Simulation summary

We ran TASK on a sheet of MoSSe (Pmmn) (4 layers) and found that its electron affinity is 3.9 eV.

When W4Ru6NiPt (P1) is calculated with HSE, the volume is 14 Å³ per atom.

When a S atom occupying an O lattice site (S(O)) (site 1 of 2) in orthorhombic SrHfO3 (Pnma) (site fraction 1/24) is calculated with HSEsol, the computed widest gap near the Fermi level is 5.029 eV and the computed gap between filled and empty levels is 5.029 eV. Experiment gives SrHfO3 (Pnma) a band gap of 6.1 eV (film, spectroscopic ellipsometry).

We ran HSE12 on HfZrAg2 (P4mm) and found that its elastic constant C33 is 151.8 GPa, its elastic constant C44 is 75.32 GPa and its Poisson's ratio (Hill average) is 0.293.